| Formula | Space group | System | experiment | Functional | Result |
|---|---|---|---|---|---|
| lithium platinum chloride (Li2PtCl6) | P-31m | - | - | r2SCAN+rVV10 | magnetization M 0.00 μB per atom |
| ditungsten boride | I4/mcm | - | volume = 12.26 Å³/atom (diffraction) | r2SCAN meta-GGA | V/N 12.3 Å³ per atom |
| intermetallic ThPd2Al3 | P6/mmm | (11-20) surface | - | r2SCAN+rVV10 | electron work function 4.21 eV |
| intermetallic ThURh2Pt2 | P4/nmm | - | - | r2SCAN meta-GGA | E_form -0.98 eV per atom |
| 1T-rhodium ditelluride | - | - | - | r2SCAN meta-GGA | magnetization M 0.00 μB per atom |
| ruthenium monoboride | P6_3/mmc | (10-12) surface | - | DFT (PBE) | electron work function 4.80 eV |
| TlCuF3 | I4/mcm | - | - | r2SCAN meta-GGA | E_form -1.91 eV per atom |
| GaAs with 2.2×10¹³ cm⁻³ Ge at +0.6% strain | - | - | - | VASP (PBEsol) | binding energy (BE) 20.5 meV; ⟨r²⟩^(1/2) 4.52 nm; freezeout temperature 31.8 K |
| intermetallic Rh2TiAl | Fm-3m | - | - | r2SCAN meta-GGA | theoretical E_gap 0.00 eV |
| sodium tetrafluoroantimonate | P2_1/c | - | - | r2SCAN+rVV10 | single-particle level of the hole polaron measured from the VBM 3.46 eV; EST (hole) 1.48 eV; hole polaron hopping barrier 0.49 eV |
| intermetallic KRaBaPt | P3m1 | - | - | r2SCAN meta-GGA | magnetization M 0.00 μB per atom |
| cesium sulfide (Cs6S11) | P1 | - | - | HSE06 hybrid DFT | theoretical smallest direct band-gap energy Eg,dir 2.48 eV |